Q: What does r²SCAN+rVV10 give for La8CSe4S3 (R-3m)?
A: The lightness in the CIE L*a*b* color space is 46, the CIELAB a* is 17, the CIELAB b* is -2 and the CIELAB chroma is 17.

Experiment gives As3Cd2Eu2 (C2/m) a volume of 25.76 Å³/atom (300 K, diffraction).
Task: estimate the r²SCAN+rVV10 result for As$_3$Cd$_2$Eu$_2$ (C2/m).
Answer: atomic volume 25 Å³ per atom